Simulation summary

Task: estimate the GGA-PBEsol result for spinel Fe2GeO4 (+1.5% biaxial strain parallel to (111)).
Answer: mean atomic volume 10.5 Å3/atom
As measured, unstrained Fe2GeO4 (Fd-3m) has a volume of 10.63 Å³/atom (diffraction).

Task: estimate the RPBE result for 2H-gallium(III) arsenide (+0.75% biaxial strain parallel to (0001)).
Answer: mean atomic volume 24.8 Å3/atom
When unstrained GaAs (F-43m) is measured, the volume is 22.59 Å³/atom (diffraction).

Task: estimate the SCAN result for Ga2Al2P3As (space group Amm2).
Answer: mean atomic volume 21.0 Å3/atom

Task: estimate the GGA-PBEsol result for CdCu4MgSe8Si2 (space group #6) (-2% biaxial strain parallel to (001)).
Answer: mean atomic volume 21.4 Å3/atom

Task: estimate the optB88-vdW result for NiPtRu2 (space group #10).
Answer: mean atomic volume 13.7 Å3/atom

Task: estimate the PBE+U result for CrF6K2Li (space group #225).
Answer: mean atomic volume 13.4 Å3/atom

Q: What does GGA-PBEsol give for GaGeS4Sb (space group #119)?
A: The mean atomic volume is 20.7 Å3/atom.

Task: estimate the r²SCAN result for AlGaIn2Se6 (space group #146).
Answer: mean atomic volume 23.4 Å3/atom

Q: What does PET-MAD-S 1.6 (machine-learned potential) give for ordered Cs0.5Rb1.5Se3 (space group #8)?
A: The mean atomic volume is 35.5 Å3/atom.

Q: What does PET-OMat-S (machine-learned potential) give for ordered Sn0.1Ge0.7Si0.2 (space group #160) (+0.75% biaxial strain parallel to (0001))?
A: The mean atomic volume is 24.6 Å3/atom.

Task: estimate the GGA-PBE result for Al5V (space group #167) (+2% biaxial strain parallel to (0001)).
Answer: mean atomic volume 15.8 Å3/atom

Q: What does GGA-PBEsol give for As2Ga3Sb (space group #156)?
A: The mean atomic volume is 24.7 Å3/atom.

Task: estimate the PET-OMat-S (machine-learned potential) result for InNbS4 (space group R-3m) (at 5 GPa).
Answer: mean atomic volume 19.8 Å3/atom

Q: What does GGA-PBE give for Al2GaInSe6 (space group #164)?
A: The mean atomic volume is 25.1 Å3/atom.

Q: What does r2SCAN+D3(BJ) give for MoO5Sn (space group #38)?
A: The mean atomic volume is 13.8 Å3/atom.

Q: What does DFT-LDA give for β-quartz germanium oxide (space group #180)?
A: The mean atomic volume is 15.6 Å3/atom.
In the lab, GeO2 (P42/mnm) shows a volume of 9.23 Å³/atom (diffraction).

Q: What does PET-OMat-S (machine-learned potential) give for Al2N7Sc5 (space group #166)?
A: The mean atomic volume is 10.6 Å3/atom.

Q: What does WC give for AuMn (space group #221) (remark: not the ground state)?
A: The mean atomic volume is 16.0 Å3/atom.

Q: What does GGA-PBEsol give for F6LiMg2Na (space group #38) (P = 2.5 GPa)?
A: The mean atomic volume is 10.1 Å3/atom.

Task: estimate the PET-OMAD-S (machine-learned potential) result for BiLi2O6Sb (space group #146) (+1.6% biaxial strain parallel to (0001)).
Answer: mean atomic volume 12.2 Å3/atom

Q: What does GGA-PBEsol give for orthorhombic dibarium silicate (space group #62) (P = 8 GPa)?
A: The mean atomic volume is 14.5 Å3/atom.
Measurements on Ba2SiO4 (Pnma) at ambient pressure find a volume of 15.84 Å³/atom (diffraction).

Q: What does SevenNet-l3i5 (machine-learned potential) give for Si8TaTi3 (space group #8) (+1.2% axial strain in the [010] direction)?
A: The mean atomic volume is 14.6 Å3/atom.

Task: estimate the PBEsol+D3(BJ) result for cubic antiperovskite ClNa3O (-1% biaxial strain parallel to (111)).
Answer: mean atomic volume 16.9 Å3/atom
Experiment gives unstrained ClNa3O (Pm-3m) a volume of 18.18 Å³/atom (diffraction).

Q: What does r²SCAN give for Au2BiScO4 (space group P-3m1) (-1.5% biaxial strain in the (0001) plane)?
A: The mean atomic volume is 15.7 Å3/atom.

Q: What does GGA-PBEsol give for BInN4Sc2 (space group #8) (-0.75% biaxial strain parallel to (010))?
A: The mean atomic volume is 12.3 Å3/atom.

Q: What does GGA-PBEsol give for Li4CaSe2I2 (space group P4/mmm)?
A: The mean atomic volume is 26.1 Å3/atom.

Task: estimate the MACE-MPA-0 (machine-learned potential) result for CsAgO (space group I4/mmm).
Answer: mean atomic volume 28.2 Å3/atom
Experimentally, CsAgO (I4/mmm) has a volume of 26.96 Å³/atom (diffraction).

Q: What does optB88-vdW give for PdSn2 (space group #139)?
A: The mean atomic volume is 23.2 Å3/atom.
In the lab, PdSn2 (I41/acd) shows a volume of 21.37 Å³/atom (diffraction).

Task: estimate the MACE-MPA-0 (machine-learned potential) result for InNa (space group #227).
Answer: mean atomic volume 25.9 Å3/atom
Measurements on it find a volume of 24.63 Å³/atom (diffraction).

Q: What does GGA-PBEsol give for BiO6Pb2Ta (space group #38) (-1% biaxial strain parallel to (001))?
A: The mean atomic volume is 16.6 Å3/atom.

Q: What does GGA-PBEsol give for GeHfMo (space group #107)?
A: The mean atomic volume is 16.9 Å3/atom.

Q: What does rigid-ion Morse (force field) give for ordered Ge0.5Si0.5O2 (space group #65) (+1% biaxial strain parallel to (100))?
A: The mean atomic volume is 9.0 Å3/atom.